DFT results

Within MACE-MPA-0 (machine-learned potential), Mn3SO6 (R3) is found to have a volume of 10.6 Å³ per atom.

GaO6Sc3 (R3, rhombohedral) (+0.5% isotropic strain within the (0001) plane) was studied in PET-OMat-S (machine-learned potential), where its volume equals 11.6 Å³ per atom.

Mg3NF3 (Pm-3m) was studied in GGA-PBE, where its volume equals 10.9 Å³ per atom. In the lab, it shows a volume of 10.71 Å³/atom (diffraction).

Within SevenNet-0 (machine-learned potential), HfO4Si (P21, monoclinic) is found to have a volume of 21.5 Å³ per atom. When HfO4Si (I41/amd) is measured, the volume is 10.73 Å³/atom (diffraction).

HgS6Zn5 (P3m1, trigonal) was studied in GGA-PBEsol, where its volume equals 20.2 Å³ per atom.

CdI2-type HfS2 was studied in DFT-LDA, where its volume equals 20.7 Å³ per atom.

BiCdO6V (P-1, triclinic) was studied in PET-MAD-S 1.6 (machine-learned potential), where its volume equals 13.3 Å³ per atom.

Cl9CsW3 (P-3, trigonal) (+0.8% isotropic strain within the (0001) plane) was studied in r²SCAN, where its volume equals 26.9 Å³ per atom.

CdO3Zn2 (Cmc21, orthorhombic) (+3% isotropic strain within the (001) plane) was studied in GGA-PBE, where its volume equals 14.0 Å³ per atom.

PtNi3Si4 (Pm) (+0.5% biaxial strain in the (001) plane) was studied in MACE-MPA-0 (machine-learned potential), where its volume equals 13.0 Å³ per atom.

Within PET-OMat-S (machine-learned potential), half-Heusler BiDyPt (-1% isotropic strain within the (001) plane) is found to have a volume of 25.2 Å³ per atom.

AlGa5N6 (Cm, monoclinic) (-1.2% isotropic strain within the (001) plane) was studied in GGA-PBE, where its volume equals 11.4 Å³ per atom.

Within PET-OMAD-S (machine-learned potential), willemite-II N4Si3 (I-43d, cubic) (+1.2% isotropic strain within the (111) plane) is found to have a volume of 9.8 Å³ per atom. In experiments on unstrained N4Si3 (P63/m), the volume is 10.42 Å³/atom (diffraction).

Within PBE+U, FeNaO7P2 (P21, monoclinic) is found to have a volume of 12.6 Å³ per atom. Experiment gives FeNaO7P2 (P21/c) a volume of 11.52 Å³/atom (300 K, diffraction).

In5P3As2 (R3m) (at 1.5 GPa) was studied in PET-MAD-S 1.6 (machine-learned potential), where its volume equals 26.2 Å³ per atom.

Within GGA-PBEsol, CrCuTe2 (P4/mmm) is found to have a volume of 20.9 Å³ per atom.

Within Stillinger-Weber (force field), Cd2HgSeTe2 (I-4m2, tetragonal) is found to have a volume of 31.7 Å³ per atom.

AsCa2O6V (I4/m, tetragonal) was studied in PET-OMat-S (machine-learned potential), where its volume equals 11.2 Å³ per atom.

GeO8Si2Zr (C2/m, monoclinic) (under 2 GPa) was studied in MS2, where its volume equals 9.4 Å³ per atom.

Within GGA-PBE, Co2Hf2NdRh3 (Pbam, orthorhombic) is found to have a volume of 16.9 Å³ per atom.

Hg3S2Se (P3m1, trigonal) (under 3 GPa) was studied in GGA-PBEsol, where its volume equals 25.4 Å³ per atom.

Within r²SCAN, hexagonal antiperovskite Ba3LiN is found to have a volume of 40.7 Å³ per atom.

Within GGA-PBE, monoclinic Ge2In2O7 is found to have a volume of 13.4 Å³ per atom. When it is measured, the volume is 12.73 Å³/atom (300 K, diffraction).

GeNi2 (P63/mmc, hexagonal) (under 10 GPa) was studied in GGA-PBE, where its volume equals 11.4 Å³ per atom.

Within GGA-PBE, C4HfNb2Ta (P-6m2, hexagonal) (uniaxially strained by -2.25% along [0001]) is found to have a volume of 13.4 Å³ per atom.

NiSi2Ta2V (Amm2, orthorhombic) (under 6 GPa) was studied in DFT-LDA, where its volume equals 13.3 Å³ per atom.

CuF12FePt2 (P-1, triclinic) (uniaxially strained by -2.25% along [100]) was studied in GGA-PBEsol, where its volume equals 12.6 Å³ per atom.

W2Mo3 (Fmmm) was studied in EAM (force field), where its volume equals 15.8 Å³ per atom.

Within GGA-PBEsol, ordered SnHf0.5Ti0.5O3 (I4mm, tetragonal) is found to have a volume of 13.1 Å³ per atom.

Within DFT-LDA, ordered Sc0.5Ga0.5N (R-3m, rhombohedral) is found to have a volume of 10.0 Å³ per atom.

O3SnSr (Pm-3m, cubic) (under 10 GPa) was studied in GGA-PBEsol, where its volume equals 12.7 Å³ per atom. In the lab, O3SnSr (Pnma) at ambient pressure shows a volume of 13.13 Å³/atom (diffraction).

Ge11Sn3 (Cm, monoclinic) was studied in PET-OMAD-S (machine-learned potential), where its volume equals 25.2 Å³ per atom.